DFT results

boron monophosphide (P-6m2) by PET-OMat-S (machine-learned potential) => volume 10 Å³/atom; vs measured: BP (F-43m): volume 11.77 Å³/atom (diffraction)
InSbS4 (P2/m) by optPBE-vdW => volume 24 Å³/atom